Calculated properties

With r2SCAN, we obtain for Cs3H2F (P-3m1, #164) an a-axis lattice constant of 4.398 angstrom and a unit-cell parameter c of 10.86 angstrom.
Calculations on La2Rh3Zn (P6_3/mmc, #194) with r2SCAN yield an a-axis lattice constant of 5.650 angstrom, a unit-cell parameter c of 8.226 angstrom, a ρ of 9.519 g/cc, a mean nearest-neighbour (NN) spacing of 2.751 angstrom and a shortest interatomic distance d_min of 2.611 angstrom.
Calculations on Al substituting for Zn (next to 9 Ni and 3 Zn) in Ni3Zn4 (P63/m) (1 in 16) with r2SCAN yield an a-axis lattice constant of 6.831 angstrom, a unit-cell parameter c of 4.141 angstrom, a mean dopant-site bond length (CN = 12) of 2.553 angstrom and a change in cell volume per atom of 0.100 %.
With r2SCAN, we obtain for Ni substituting for Pt (site 3 of 4) in HfPt9Zn2 (P4/mmm) (1 in 18) an a-axis lattice constant of 3.950 angstrom, a unit-cell parameter c of 11.55 angstrom, a mean dopant-site bond length (CN = 12) of 2.719 angstrom and a change in cell volume per atom of -1.220 %.
With r2SCAN, we obtain for Ba2WAlO6 (I4/mmm) an a-axis lattice constant of 5.605 angstrom and a unit-cell parameter c of 7.927 angstrom.
With PBEsol, we obtain for La2PdCu3Al4 (C222, #21) an a-axis lattice constant of 6.047 angstrom, a b-axis lattice constant of 6.060 angstrom and a unit-cell parameter c of 10.07 angstrom.
With r2SCAN, we obtain for a substitutional gold impurity at the nickel site (AuNi) in NbNi2Al (P4/mmm, #123) (doped with 12.5% gold) an a-axis lattice constant of 2.806 angstrom, a unit-cell parameter c of 6.780 angstrom, a mean dopant-site bond length (CN = 13) of 2.748 angstrom and a change in cell volume per atom of 3.863 %.
With HSE06+D3, we obtain for ZrSnS3Se (Cm) an a-axis lattice constant of 13.71 angstrom, a b-axis lattice constant of 3.682 angstrom, a unit-cell parameter c of 6.475 angstrom, a ρ of 4.363 g/cc, a mean nearest-neighbour (NN) spacing of 2.568 angstrom and a lattice angle β of the conventional cell of 116.3 °.
With r2SCAN, we obtain for a substitutional niobium impurity at the scandium site (NbSc) in Sc2PdCu2 (P4/mbm, #127) (1 out of 12) an a-axis lattice constant of 6.907 angstrom, a unit-cell parameter c of 3.426 angstrom, a mean dopant-site bond length (CN = 6) of 2.603 angstrom and a change in cell volume per atom of -1.093 %.
Calculations on a substitutional sulfur impurity at the oxygen site (S_O) (next to 1 Hf and 2 V) in V4HfTiO10 (Amm2, #38) (1 out of 30) with HSE06 yield an a-axis lattice constant of 10.13 angstrom, a b-axis lattice constant of 3.741 angstrom, a unit-cell parameter c of 10.11 angstrom, a mean dopant-site bond length (CN = 3) of 2.346 angstrom and a change in cell volume per atom of 1.574 %.
Calculations on a substitutional chlorine impurity at the iodine site (ClI) (site 2 of 4) in CdI3 (C2, #5) (1 out of 36) with r2SCAN yield an a-axis lattice constant of 13.17 angstrom, a b-axis lattice constant of 6.915 angstrom, a unit-cell parameter c of 9.381 angstrom, a mean dopant-site bond length (CN = 2) of 2.651 angstrom and a change in cell volume per atom of -1.081 %.
Calculations on FeNi6 (I4/mmm) with r2SCAN yield an a-axis lattice constant of 2.474 angstrom, a unit-cell parameter c of 24.48 angstrom, a ρ of 9.044 g/cc, a mean nearest-neighbour (NN) spacing of 2.461 angstrom and a shortest interatomic distance d_min of 2.454 angstrom.
With r2SCAN, we obtain for a substitutional vanadium impurity at the titanium site in Hf3TiAs4 (P3m1, #156) (1 out of 4) an a-axis lattice constant of 3.767 angstrom, a unit-cell parameter c of 12.49 angstrom, a mean dopant-site bond length (CN = 6) of 2.608 angstrom and a change in cell volume per atom of 0.110 %.
With r2SCAN, we obtain for YWN2 (Pnma, #62) an a-axis lattice constant of 5.715 angstrom, a b-axis lattice constant of 3.192 angstrom and a unit-cell parameter c of 10.50 angstrom.
With r2SCAN, we obtain for Nb2CuC (P6_3/mmc, #194) an a-axis lattice constant of 3.130 angstrom, a unit-cell parameter c of 13.17 angstrom, a ρ of 7.769 g/cc, a mean nearest-neighbour (NN) spacing of 2.321 angstrom and a shortest interatomic distance d_min of 2.177 angstrom. Measurements on Nb2CuC (P63/mmc) find a = 3.153, c = 13.587 Å (powder, X-ray diffraction).
With r2SCAN, we obtain for a substitutional lanthanum impurity at the barium site (LaBa) in BaOsF6 (R-3m, #166) (1 out of 4) an a-axis lattice constant of 7.410 angstrom, a unit-cell parameter c of 7.172 angstrom, a mean dopant-site bond length (CN = 12) of 2.635 angstrom and a change in cell volume per atom of -3.828 %.
Calculations on a substitutional tin impurity at the bismuth site (SnBi) in AgBiF4 (I4_1md, #109) (1 out of 4) with r2SCAN yield an a-axis lattice constant of 7.611 angstrom, a unit-cell parameter c of 7.411 angstrom, a mean dopant-site bond length (CN = 6) of 2.143 angstrom and a change in cell volume per atom of -2.273 %.
Calculations on Ni substituting for Au in SrCa2Au (P4/mmm) (1 in 8) with r2SCAN yield an a-axis lattice constant of 3.723 angstrom, a unit-cell parameter c of 9.975 angstrom, a mean dopant-site bond length (CN = 8) of 3.081 angstrom and a change in cell volume per atom of -0.845 %.
With r2SCAN, we obtain for a substitutional phosphorus impurity at the tellurium site (PTe) (site 2 of 5) in Cd3Hg2Te5 (Cm, #8) (1 out of 15) an a-axis lattice constant of 15.28 angstrom, a b-axis lattice constant of 4.611 angstrom, a unit-cell parameter c of 11.27 angstrom, a mean dopant-site bond length (CN = 4) of 2.502 angstrom and a change in cell volume per atom of -2.474 %.
With r2SCAN, we obtain for a substitutional gold impurity at the cadmium site (AuCd) in Na2CdGe2S6 (Cc, #9) (1 out of 4) an a-axis lattice constant of 7.320 angstrom, a b-axis lattice constant of 12.65 angstrom, a unit-cell parameter c of 11.65 angstrom, a mean dopant-site bond length (CN = 4) of 2.493 angstrom and a change in cell volume per atom of -0.600 %.
Calculations on Ga6As5Sb (Pmm2) with r2SCAN yield an a-axis lattice constant of 4.061 angstrom, a b-axis lattice constant of 12.21 angstrom and a unit-cell parameter c of 5.733 angstrom.
Calculations on YTaN2 (R-3m, #166) with r2SCAN yield an a-axis lattice constant of 3.234 angstrom and a unit-cell parameter c of 16.10 angstrom.
Calculations on VTe2H (R3m, #160) with r2SCAN+D3(BJ) yield an a-axis lattice constant of 3.437 angstrom and a unit-cell parameter c of 21.74 angstrom.
With r2SCAN, we obtain for a substitutional iridium impurity at the rhodium site (IrRh) (12-fold site) in Rh3CuGa4 (C2/m, #12) (1 out of 12) an a-axis lattice constant of 5.712 angstrom, a b-axis lattice constant of 5.708 angstrom, a unit-cell parameter c of 7.270 angstrom, a mean dopant-site bond length (CN = 12) of 2.703 angstrom and a change in cell volume per atom of 0.163 %.
Calculations on La3Ir (Pnma) with r2SCAN yield an a-axis lattice constant of 7.366 angstrom, a b-axis lattice constant of 10.21 angstrom, a unit-cell parameter c of 6.698 angstrom, a ρ of 8.026 g/cc, a mean nearest-neighbour (NN) spacing of 2.869 angstrom and a shortest interatomic distance d_min of 2.830 angstrom.
With r2SCAN, we obtain for PdAuNiSn2 (P3m1) an a-axis lattice constant of 4.381 angstrom and a unit-cell parameter c of 10.96 angstrom.
With r2SCAN, we obtain for ScNbC2 (P6_3/mmc, #194) an a-axis lattice constant of 3.228 angstrom, a unit-cell parameter c of 10.44 angstrom, a ρ of 5.708 g/cc, a mean nearest-neighbour (NN) spacing of 2.256 angstrom and a shortest interatomic distance d_min of 2.237 angstrom.
Calculations on a substitutional selenium impurity at the carbon site (SeC) (site 1 of 2) in W2C (P-31m, #162) (1 out of 9) with r2SCAN yield an a-axis lattice constant of 5.357 angstrom, a unit-cell parameter c of 4.790 angstrom, a mean dopant-site bond length (CN = 6) of 2.428 angstrom and a change in cell volume per atom of 5.673 %.
Calculations on Ta2W4CN5 (P3m1, #156) with r2SCAN yield an a-axis lattice constant of 2.899 angstrom and a unit-cell parameter c of 17.16 angstrom.
Calculations on MgS (F-43m, #216) with HSE06 yield an a-axis lattice constant of 5.659 angstrom, a ρ of 2.066 g/cc, a mean nearest-neighbour (NN) spacing of 2.450 angstrom and an average distance d_avg from S to the 4 nearest atoms of 2.450 angstrom. In the lab, it shows a = 5.62 Å (zincblende). In the lab, MgS (cubic, Fm-3m) shows a density of 2.68 g/cm³ (298 K).
Calculations on FePd3Cu (Cmcm, #63) with r2SCAN yield an a-axis lattice constant of 3.948 angstrom, a b-axis lattice constant of 17.79 angstrom, a unit-cell parameter c of 3.932 angstrom, a ρ of 10.55 g/cc, a mean nearest-neighbour (NN) spacing of 2.599 angstrom and a shortest interatomic distance d_min of 2.586 angstrom.
Calculations on Li2MgRuO4 (P2/m, #10) with r2SCAN yield an a-axis lattice constant of 5.046 angstrom, a b-axis lattice constant of 3.041 angstrom and a unit-cell parameter c of 5.075 angstrom.